{"formula": "face-centered cubic Pt", "expt.": "volume = 15.09 Å³/atom (diffraction)", "xc": "PW91", "volume [Å³/atom]": 15.7}
{"formula": "cubic indium sulfide (InS)", "sg": "Fm-3m, no. 225", "expt.": "InS (Pnnm): volume = 23.29 Å³/atom (diffraction)", "xc": "PBEsol", "volume [Å³/atom]": 21.7}
{"formula": "cubic perovskite HfSrO3", "xc": "BLYP", "volume [Å³/atom]": 14.6}
{"formula": "anatase (TiO2)", "expt.": "volume = 11.36 Å³/atom (diffraction)", "xc": "PBEsol", "volume [Å³/atom]": 11.3}
{"formula": "orthorhombic perovskite ZrSrO3", "sg": "Pnma, no. 62", "case": "+2.25% biaxial strain in the (001) plane", "expt.": "unstrained ZrSrO3 (Pnma): volume = 13.79 Å³/atom (diffraction)", "xc": "PBEsol", "volume [Å³/atom]": 14.0}
{"formula": "α-Nb2C", "sg": "Pnma, no. 62", "xc": "MACE-MPA-0 (machine-learned potential)", "volume [Å³/atom]": 14.0}
{"formula": "monoclinic H4MnO2Cl2", "sg": "C2/m, no. 12", "expt.": "volume = 13.22 Å³/atom (diffraction)", "xc": "SevenNet-l3i5 (machine-learned potential)", "remark": "not the ground state", "volume [Å³/atom]": 14.1}
{"formula": "tetragonal Cu-Pd-Sn compound CuPdSn", "sg": "I4/mmm, no. 139", "xc": "PBEsol", "volume [Å³/atom]": 16.3}
{"formula": "Na3LiI4", "sg": "P-43m", "xc": "PW91", "volume [Å³/atom]": 42.9}
{"formula": "SnGe", "sg": "R-3m", "case": "+2% biaxial strain in the (0001) plane", "xc": "PET-MAD-S 1.6 (machine-learned potential)", "volume [Å³/atom]": 30.2}
{"formula": "monoclinic ordered W0.5Mo0.5O3", "sg": "P2_1, no. 4", "case": "-1.5% uniaxial strain along [010]", "xc": "PBEsol", "volume [Å³/atom]": 13.8}
{"formula": "HfTiO4", "sg": "P-4m2", "xc": "PBE", "volume [Å³/atom]": 10.7}